First-principles data

* Zr6RuO [P-1]: DFT-r2SCAN net moment 0.00 μB per atom
* BiGaO3 [#160]: DFT-r2SCAN net moment 0.00 μB per atom
* Sr3Hf2O7 [Cmc21]: DFT-r2SCAN net moment 0.00 μB per atom
* BaCaIn4Se8 [#70]: DFT-HSE06 net moment 0.00 μB per atom
* Nd2NiSb4 [P-4m2]: r²SCAN+rVV10 (remark: 4f moments left out) net moment 0.00 μB per atom
* Mo4NbNi4P4 [#87]: DFT-r2SCAN net moment 0.00 μB per atom
* D03 CoFe3 [#225]: DFT-r2SCAN net moment 2.43 μB per atom [observed: Fe0.75Co0.25 (alloy, Im-3m): saturation moment per atom = 2.45 μB (magnetization)]
* AsTeZr [#71]: DFT-r2SCAN net moment 0.00 μB per atom
* Hf3InN2 [#194]: DFT-PBEsol net moment 0.00 μB per atom
* Sm2PdO4 [Cmce]: DFT-r2SCAN (remark: 4f moments left out) net moment 0.00 μB per atom
* NO2Zr8 [#164]: DFT-r2SCAN net moment 0.00 μB per atom
* Ba4PdIn3 [Pmm2]: DFT-r2SCAN net moment 0.00 μB per atom